| Formula | Case | Functional | Remark | Average volume per atom [Å³ per atom] | expt. |
|---|---|---|---|---|---|
| AlSb | - | DFT (PBEsol) | - | 29.2 | volume 28.86 Å³/atom (diffraction) |
| L10 PtZn | pressurized to 3 GPa | CHGNet 0.3.0 (machine-learned potential) | doubtful: it relaxed to a cell whose proportions differ from the given one's by over 8% | 14.5 | PtZn (P4/mmm) at ambient pressure: volume 14.40 Å³/atom (diffraction) |